trigonal In3Sb2 in P-3m1 was studied in r2SCAN meta-GGA, where its formation energy from the elements equals -0.05 eV per atom.
Within HSE06 hybrid DFT, AgPN2 in I-42d is found to have a theoretical minimum direct energy gap of 4.158 eV.
tetragonal Hf3Te2 in I4/mmm was studied in r2SCAN+D3(BJ) (remark: without LO-TO splitting), where its highest-frequency Γ mode without LO–TO splitting equals 175 cm⁻¹.
Within DFT (PBEsol), orthorhombic Ti2Cr in Cmcm (+2.4% uniaxial strain along [010]) is found to have a volume per atom of 14.7 Å3/atom.
tetragonal CsRbGeCl4 in I4mm (+2% uniaxial strain along [110], other dimensions held) was studied in PET-MAD-S 1.6 (machine-learned potential), where its strain energy equals 1.281 meV atom⁻¹ and its uniaxial stress (tension positive) equals 0.612 GPa.
BaZnOS in P63mc was studied in r2SCAN+D3(BJ)-ATM, where its volume per atom equals 21.2 Å3/atom. Measurements on BaZnOS (Cmcm) find a volume of 19.47 Å³/atom (240 K, diffraction).
orthorhombic Ta2NbWRu2 in Cmmm (+3% uniaxial strain along [001]) was studied in PET-OMAD-S (machine-learned potential) (remark: without LO-TO splitting), where its highest-frequency Γ mode without LO–TO splitting equals 226 cm⁻¹.
Within PET-OMAD-S (machine-learned potential), rhombohedral NbWCuAl3 in R3m is found to have a formation energy from the elements of -0.24 eV per atom.
Within r2SCAN meta-GGA, cubic RuRhP in F-43m is found to have a volume per atom of 14.0 Å3/atom.
Within PET-MAD-S 1.6 (machine-learned potential), zinc-blende AlN (+1.5% uniaxial strain along [001]) is found to have a volume per atom of 10.5 Å3/atom. Experimentally, unstrained AlN (P63mc) has a volume of 10.43 Å³/atom (diffraction).
rhombohedral RbAg2YCl6 in R-3 (on the lattice of KAg2YCl6) was studied in HSE06 hybrid DFT, where its theoretical minimum direct energy gap equals 4.774 eV.
Within PBE0, trigonal Ca3Mg2Cu2As4 in P-3m1 is found to have a theoretical minimum direct energy gap of 2.138 eV.
Within PET-OMAD-S (machine-learned potential), trigonal SrMgCu2Ag2 in P-3m1 (remark: without LO-TO splitting) is found to have a highest-frequency Γ mode without LO–TO splitting of 213 cm⁻¹.
Within PET-OMat-S (machine-learned potential), Ni3Pd3In2Sn4 in Imm2 is found to have an isotropic shear modulus μ (Hill approximation) of 38.36 GPa, a polycrystalline Young's modulus (Hill) of 102.8 GPa, a maximum zone-centre phonon frequency ω_max of the modelled cell of 229.1 cm⁻¹, an alloy formation enthalpy from the P6/mmm parent compounds Ni3InSn2 and Pd3InSn2 of 28.65 meV atom⁻¹, an isotropic Poisson ratio (VRH) of 0.340 and a longitudinal wave speed cL in a polycrystal of 4.288 km s⁻¹.
orthorhombic VC in Cmcm (on the lattice of VB) was studied in PET-OMat-S (machine-learned potential) (remark: without LO-TO splitting), where its highest-frequency Γ mode without LO–TO splitting equals 479 cm⁻¹.
monoclinic Rb2ThBr2I4 in C2/m was studied in DD-r2SCANH+SOC, where its theoretical band gap equals 5.32 eV.